Simulation summary

RPBE predicts that a (10-10) film of Sc2AlN3 (about 8 Å thick ({211} on the underlying cubic axes), with Lu for the outermost Sc) has a VBM depth below vacuum of 3.25 eV.

SCAN predicts that a sheet of Si4H (with F for the outermost H) has a VBM depth below vacuum of 6.85 eV.

PBE+D3(BJ) gives the (110) surface of ordered InP0.5As0.5 (space group I-42d) (6.3 Å film) a VBM depth below vacuum of 4.97 eV.

PW91 gives the (110) surface of aluminum arsenide (6.1 Å film) a VBM depth below vacuum of 5.40 eV. Experimentally, AlAs (F-43m) has an ionisation energy of 6 eV.

r2SCAN predicts that the (110) surface of AlSb (space group F-43m) (10.8 Å film) has a VBM depth below vacuum of 5.07 eV. Experiment gives it an ionisation energy of 5.22 eV (single crystal, (110) face, 2e+17 carriers per cm³, 300 K, p-type, photoemission threshold).

PBE predicts that the (11-20) surface of aluminum nitride (4.7 Å film) has a VBM depth below vacuum of 5.36 eV. Experimentally, AlN (P63mc) has an ionisation energy of 9.5 eV (air-exposed epitaxial film, unchanged after sputter and anneal, synchrotron ARUPS).

r²SCAN+rVV10 gives a (0001) film of Si3N4 (about 7 Å thick, with Sb for the outermost N) a VBM depth below vacuum of 5.44 eV.

rev-vdW-DF2 predicts that the (110) surface of chalcopyrite AgGaS2 (space group I-42d) (6.1 Å film) has a VBM depth below vacuum of 6.19 eV.

r²SCAN+D4 gives a sheet of beta-gallium(II) sulfide (space group P6_3/mmc) (2 layers) a VBM depth below vacuum of 6.19 eV. In experiments on GaS (P63/mmc), the ionisation energy is 6.5 eV (ultraviolet photoemission in ultrahigh vacuum).

WC predicts that the (010) surface of digold trisulfide (space group Fdd2) (10.6 Å film) has a VBM depth below vacuum of 5.20 eV.

PBE predicts that the (11-20) surface of GeSi2C2Sn (space group P3m1) (3.5 Å film) has a VBM depth below vacuum of 4.58 eV.

LDA gives the (001) surface of β-NbNO (5.1 Å film) a VBM depth below vacuum of 7.14 eV.

PBE predicts that the (100) surface of ordered Hf0.5Zr0.5O2 (space group I-4m2) (4.0 Å film) has a VBM depth below vacuum of 7.55 eV.

PBE predicts that the (110) surface of orthorhombic tridymite (silicon dioxide) (space group C222_1) (4.4 Å film) has a VBM depth below vacuum of 8.34 eV. As measured, SiO2 (amorphous) has an ionisation energy of 9.4 eV.

r2SCAN predicts that the (100) surface of YSc2InN4 (space group I-4m2) (4.6 Å film) has a VBM depth below vacuum of 3.65 eV.

PBE gives the (11-20) surface of ordered Cd0.5Zn0.5S (space group P3m1) (3.9 Å film) a VBM depth below vacuum of 6.31 eV.